GGA-PBEsol run on MgZnO2 [Pna21], (100) surface, 14.1 Å film finished: E_surf = 1.2 J/m^2
r²SCAN run on layered perovskite distrontium ruthenate [I4/mmm, No. 139], (100) face, thickness t = 7.7 Å finished: near-Fermi-level density of states (DOS, window half-width ≈ 0.2 eV) = 0.618 states/eV per atom
GGA-PBEsol run on T′-phase lanthanum cuprate, C-on-O substitution (C_O) (6-fold site), 1 out of 20 finished: energy of substitution = 6.5 eV
HSE run on Ga2O3 [Pbcn], (100) surface, 3.7 Å film finished: electron affinity (EA) = 4.0 eV; vs measured: Ga2O3 (C2/m): electron affinity = 4 eV (single crystal, (100) face, photoemission spectroscopy)
HSE run on LaIrPd [Imma, No. 74] finished: elastic Debye temperature θD = 235.3 K
r2SCAN+D4 run on ordered Rb0.2K0.8F [C2/m, No. 12], (110) face, thickness t = 10.8 Å finished: electron affinity (EA) = 0.6 eV
DFT-LDA run on ordered CdS0.25Te0.75 [Pmm2, No. 25], Cl-on-S substitution (Cl_S), 1 out of 4 finished: energy of substitution = 0.6 eV
LDA (VWN) run on Y3ZnAl2 [P-3m1, No. 164], (10-10) face, thickness t = 4.4 Å finished: near-Fermi-level density of states (DOS, window half-width ≈ 0.2 eV) = 0.916 states/eV per atom
r²SCAN run on VMnRuZn [F-43m, No. 216], (110) face, thickness t = 4.2 Å (remark: doubtful) finished: magnetic moment per atom = 0.6 Bohr magnetons per atom
PBEsol+SOC run on hexagonal BaTiO3 [P63/mmc], P substituting for O (site 1 of 2), 1 in 18 (remark: doubtful) finished: net spin magnetization integrated over the cell = 0.207 μ_B, largest on-site spin moment = 0.060 μ_B, magnitude of the largest atomic orbital magnetic moment = 0.000 μ_B
N12 run on AuAg12In2Sn [P4mm, No. 99], neutral Ag vacancy (V_Ag) (site 8 of 8), vs. pure elements, 32 atoms/cell (remark: doubtful: it includes the strain energy of another functional's geometry) finished: defect formation enthalpy ΔHf = 1.0 eV
r²SCAN run on MgAgCu2, thin (100)-oriented layer, ~10 Å slab cut parallel to {110} of the tetragonal parent structure, with Pd occupying the outermost Ag sites (remark: doubtful) finished: near-Fermi-level density of states (DOS, window half-width ≈ 0.2 eV) = 0.300 states/eV per atom
SevenNet-l3i5+D3(BJ) (machine-learned potential) run on ordered Hf0.25Ti0.75Se2 [P1, No. 1] finished: incompressibility = 71 GPa
GGA-PBEsol run on Y3BiTe2 [C2/m, No. 12] finished: mean atomic volume = 29 Å³ per atom
GGA-PBEsol run on Y5AgCu2 [I4/mcm, No. 140], neutral interstitial Cu (Cu_i), vs. pure elements, 32 atoms/cell finished: defect formation enthalpy ΔHf = 0.4 eV
r2SCAN+D3(BJ)-ATM run on MgCd2Zn5O8 [Pm, No. 6], neutral O vacancy (V_O) (site 3 of 8), vs. pure elements, 32 atoms/cell finished: defect formation enthalpy ΔHf = 2.2 eV
GGA-PBEsol run on 3R-silver aluminate, (10-10) face, thickness t = 5.0 Å finished: electron work function = 5.0 eV
GGA-PBEsol run on Y3Se2 [R-3c, No. 167], (11-20) face, thickness t = 13.7 Å finished: E_surf = 1.0 J/m^2
DFT-LDA run on Mn4GaGe3 [R3], neutral Ge vacancy, 32-atom cell (remark: doubtful: the pseudopotential, basis or grid may have caused an error) finished: net spin magnetization integrated over the cell = 34.66 μ_B, largest on-site spin moment = 2.795 μ_B
r2SCAN-L run on Ta5NbC6 [P-3m1, No. 164], neutral C vacancy (V_C) (site 2 of 3), 48-atom supercell finished: near-Fermi-level density of states (DOS, window half-width ≈ 0.4 eV) = 0.337 states/eV per atom
HSE run on Y4InSe2S [I4/mmm, No. 139] finished: near-Fermi-level density of states (DOS, window half-width ≈ 0.4 eV) = 0.237 states/eV per atom, Hill shear modulus = 44.58 GPa, E_VRH = 111.3 GPa, second-order elastic constant C11 = 176.4 GPa, second-order elastic constant C12 = 21.41 GPa, second-order elastic constant C13 = 20.85 GPa
r²SCAN run on SrSnS3 [R-3, No. 148], (11-20) face, thickness t = 6.8 Å finished: calculated direct band gap = 1.631 eV
GGA-PBEsol run on Nb4Cr3 [P6/mmm, No. 191] finished: mean atomic volume = 15 Å³ per atom
HSE run on Nb6CP2 [C2/m, No. 12], (110) face, thickness t = 9.5 Å finished: near-Fermi-level density of states (DOS, window half-width ≈ 0.2 eV) = 0.525 states/eV per atom
BEEF-vdW run on Pt4NiCu11 [Fmmm, No. 69], neutral Pt on the Cu site (Pt_Cu) (site 5 of 5), 32-atom supercell finished: near-Fermi-level density of states (DOS, window half-width ≈ 0.4 eV) = 0.666 states/eV per atom
GGA-PBEsol run on Sc4Al3N7 [Cm, No. 8], neutral Sc vacancy (V_Sc) (site 2 of 4), vs. pure elements, 42 atoms/cell (remark: doubtful) finished: defect formation enthalpy ΔHf = 9.0 eV
r²SCAN run on D024 TiPd3, As-on-Ti substitution (As_Ti) (site 2 of 2), 1 out of 12 finished: cell length a = 5.516 angstrom, lattice parameter c = 8.983 angstrom, mean dopant-site bond length (CN = 12) = 2.788 angstrom, atomic volume change ΔΩ/Ω0 = 0.253 %
HSE06+D3 run on platinum disulfide (PtS2) [C2/m, No. 12] finished: calculated band gap = 1.6 eV; vs measured: PtS2 (P-3m1): band gap = 0.95 eV
GGA-PBEsol run on Pd2B [Pnnm], Au substituting for Pd, 1 in 16 finished: energy of substitution = 1.0 eV
mBEEF run on Pd2Sn3 [P63/mmc, No. 194], Ag-on-Pd substitution (Ag_Pd), 1 out of 12 (remark: doubtful: it includes the strain energy of another functional's geometry) finished: energy of substitution = 1.4 eV
r²SCAN run on Mg4HgSeTe4 [I-4, No. 82] (remark: doubtful) finished: mean atomic volume = 32 Å³ per atom
AM05 run on Ca6O5F [C2/m, No. 12], (010) face, thickness t = 5.1 Å finished: electron work function = 1.2 eV